| crystal | space group | functional | result | experimental value |
|---|---|---|---|---|
| LiAlO2 | P63mc | hybrid DFT (HSE06) | calculated minimum direct band gap 8.35 eV | - |
| BaCu2Se2 | I4/mmm, tetragonal | hybrid DFT (HSE06) | calculated minimum direct band gap 1.22 eV | BaCu2Se2 (Pnma): band gap 1.63 eV (diffuse reflectance) |
| ZnPtSeO6 | P312, trigonal | DFT (r2SCAN) | calculated minimum direct band gap 2.03 eV | - |
| SiHS | P21/c, monoclinic | hybrid DFT (HSE06) | calculated minimum direct band gap 3.87 eV | - |
| La2ScAlO6 | P21/c, monoclinic | DFT (r2SCAN) | calculated minimum direct band gap 4.85 eV | - |
| CsCl-type CsI | - | hybrid DFT (HSE06) | calculated minimum direct band gap 4.81 eV; calculated SOC-corrected band gap 4.46 eV; mass density 4.30 g/cm3; energy relative to competing phases 27 meV atom⁻¹ | band gap 6.0 eV, band gap 6.2 eV, density 4.51 g/cm³ (298 K, unactivated) |
| IrSBr5 | P-1, triclinic | hybrid DFT (HSE06) | calculated minimum direct band gap 2.65 eV | - |
| SbI | C2/m | hybrid DFT (HSE06) | calculated minimum direct band gap 1.34 eV | - |